{"compound": "BaSi2", "space_group": "P6/mmm", "method": "MN12-SX", "calculated bandgap [eV]": 0.00, "measured": "BaSi2 (Pnma): band gap = 1.24 eV (diffuse reflectance)"}
{"compound": "rhombohedral CaZn3Se4", "space_group": "R3m", "method": "HISS+SOC", "calculated bandgap [eV]": 2.54}
{"compound": "monoclinic Cu2HgGeSSe3", "space_group": "Cm", "system": "external pressure of 2 GPa", "method": "HSE06", "calculated bandgap [eV]": 0.75}
{"compound": "cubic double perovskite Sr2AlNbO6", "system": "(001)-plane biaxial strain: +2%", "method": "PBE0", "calculated bandgap [eV]": 5.10}
{"compound": "monoclinic Ca2CdIBr5", "space_group": "Cm", "method": "HLE17", "calculated bandgap [eV]": 3.48}
{"compound": "Ca2PtCu3", "space_group": "R-3m", "method": "HSE06", "calculated bandgap [eV]": 0.00}
{"compound": "ZnSe", "method": "HSE06", "calculated bandgap [eV]": 2.43, "measured": "band gap = 2.6 eV (cubic)"}
{"compound": "monoclinic AlNH2", "space_group": "Cm", "system": "lattice parameters set to GaNH2 values", "method": "HSE06+D3(BJ)", "calculated bandgap [eV]": 5.66}
{"compound": "monoclinic Zr5Mo", "space_group": "C2/m", "method": "BEEF-vdW", "calculated bandgap [eV]": 0.00}
{"compound": "tetragonal Mg3Pd2In", "space_group": "P4/mmm", "method": "r2SCAN+SOC", "calculated bandgap [eV]": 0.00}
{"compound": "CaCu2SiS4", "space_group": "I-42m", "system": "-0.8% uniaxial strain along [100]", "method": "GW (G0W0@r2SCAN)", "calculated bandgap [eV]": 2.71}
{"compound": "ScMo5", "space_group": "C2/m", "system": "at 12 GPa", "method": "HSE06", "calculated bandgap [eV]": 0.00}
{"compound": "hexagonal Mg2CoSn", "space_group": "P63/mmc", "system": "uniaxial [11-20] strain of +2%", "method": "r2SCAN+rVV10", "calculated bandgap [eV]": 0.00}
{"compound": "half-Heusler ScPdSb", "space_group": "F-43m", "system": "(001)-plane biaxial strain: +0.5%", "method": "HSE06", "calculated bandgap [eV]": 0.44, "measured": "unstrained ScPdSb (F-43m): band gap = 0.23 eV"}
{"compound": "orthorhombic BiSb3Se6", "space_group": "Pmn21", "method": "HSE06+D3(BJ)", "calculated bandgap [eV]": 1.24}
{"compound": "orthorhombic Mg2CdZnSe4", "space_group": "Pmm2", "method": "GW (G0W0@HSE06)", "calculated bandgap [eV]": 3.22}
{"compound": "rhombohedral GaSF", "space_group": "R3m", "system": "external pressure of 8 GPa", "method": "DD-RSH-CAM", "calculated bandgap [eV]": 6.00}
{"compound": "Mn2PdGe", "space_group": "P4/mmm", "method": "PBEsol+DMFT", "calculated bandgap [eV]": 0.00}
{"compound": "B1 AlN", "system": "(001)-plane biaxial strain: +0.5%", "method": "LC-ωPBE", "calculated bandgap [eV]": 11.52, "measured": "unstrained AlN (wurtzite, P63mc): band gap = 6.2 eV (300 K, direct)"}
{"compound": "ZrGa2-type TiAl2", "method": "LAK", "calculated bandgap [eV]": 0.00}
{"compound": "AlB4N5", "space_group": "I-4m2", "system": "-2.25% biaxial strain in the (001) plane", "method": "GFN1-xTB (tight binding)", "calculated bandgap [eV]": 1.88}
{"compound": "Ba2SnPbO6", "space_group": "Fm-3m", "method": "r2SCAN", "calculated bandgap [eV]": 0.00}
{"compound": "monoclinic W2SnS3Se3", "space_group": "Cm", "method": "r2SCAN+D3(BJ)", "calculated bandgap [eV]": 0.47}
{"compound": "rhombohedral Sn2Ge3S2Se3", "space_group": "R3m", "system": "-2.25% strain along the [0001] axis, no transverse cell relaxation", "method": "HSE06", "calculated bandgap [eV]": 0.29}
{"compound": "monoclinic ordered Pt3Si0.5Ge1.5", "space_group": "C2/m", "method": "HSE06", "calculated bandgap [eV]": 0.00}
{"compound": "tetragonal LuNi2B2C", "space_group": "I4/mmm", "system": "uniaxial [001] strain of +1%", "method": "HSE06", "calculated bandgap [eV]": 0.00, "measured": "unstrained LuNi2B2C (I4/mmm): band gap = 0 eV (a metal, no gap)"}
{"compound": "rhombohedral CdLa2SiO6", "space_group": "R-3", "method": "r2SCAN", "calculated bandgap [eV]": 4.44}
{"compound": "tetragonal ordered K0.5Na1.5Te", "space_group": "P-4m2", "method": "DSH", "calculated bandgap [eV]": 3.60}
{"compound": "tetragonal FrCsAt2", "space_group": "P4/mmm", "method": "r2SCAN+D3(BJ)-ATM", "calculated bandgap [eV]": 3.39}
{"compound": "rhombohedral ordered Hg0.4Zn0.6S", "space_group": "R3m", "method": "vdW-DF3-opt1", "calculated bandgap [eV]": 0.39}
{"compound": "orthorhombic MgLaAgGe2", "space_group": "F222", "method": "HSE06", "calculated bandgap [eV]": 0.00}
{"compound": "orthorhombic Y2Sc2AlN5", "space_group": "Immm", "method": "RS-DDH", "calculated bandgap [eV]": 1.16}